DFT results

Experiment gives SiO2 (P3221) a C33 of 107 GPa (quartz, single crystal), a C44 of 57.9 GPa (quartz, single crystal, 293 K), a longitudinal speed of sound of 6.02 km/s (Voigt-Reuss-Hill average of measured elastic constants), a transverse speed of sound of 4.09 km/s (295 K, Voigt-Reuss-Hill average of measured elastic constants) and a Debye temperature of 602 K (hexagonal, from elastic constants, from elastic data). According to PBEsol, quartz (silica) in P3221, No. 154 has an elastic stiffness c33 of 95.56 GPa, an elastic stiffness c44 of 52.99 GPa, a polycrystalline longitudinal elastic wave velocity v_l of 5.722 km/s, a polycrystalline shear wave velocity of 3.860 km/s and a θ_D from the mean sound velocity of 535.4 K.
According to PBEsol, LaLuO3 (lanthanum lutetium oxide) in P3m1, No. 156 has an elastic stiffness c33 of 156.2 GPa, an elastic stiffness c44 of 71.02 GPa, a ν (Hill average) of 0.390, a polycrystalline longitudinal elastic wave velocity v_l of 4.609 km/s, a polycrystalline shear wave velocity of 1.957 km/s and a θ_D from the mean sound velocity of 271.4 K.
At the PBEsol level, CdZnSe2 in P3m1, No. 156 shows an elastic stiffness c33 of 106.3 GPa and an elastic stiffness c44 of 15.96 GPa.
At the rev-vdW-DF2 level, SiGe in R-3m, No. 166 shows an elastic stiffness c33 of 162.0 GPa and an elastic stiffness c44 of 49.38 GPa.
According to LDA, CdAlS2F in P4/mmm, No. 123 has an elastic stiffness c33 of 256.4 GPa and an elastic stiffness c44 of 30.18 GPa.
According to GFN1-xTB (tight binding), MoSi4C5 in P3m1, No. 156 has an elastic stiffness c33 of 333.5 GPa and an elastic stiffness c44 of 62.71 GPa.
According to PBE, BeCd2S2Se in P3m1, No. 156 has an elastic stiffness c33 of 125.2 GPa, an elastic stiffness c44 of 14.58 GPa, a ν (Hill average) of 0.390, a polycrystalline longitudinal elastic wave velocity v_l of 4.009 km/s, a polycrystalline shear wave velocity of 1.701 km/s and a θ_D from the mean sound velocity of 200.9 K.
According to LDA, Ge2ZrSnO6 in P4/mmm has an elastic stiffness c33 of 344.0 GPa and an elastic stiffness c44 of 52.33 GPa.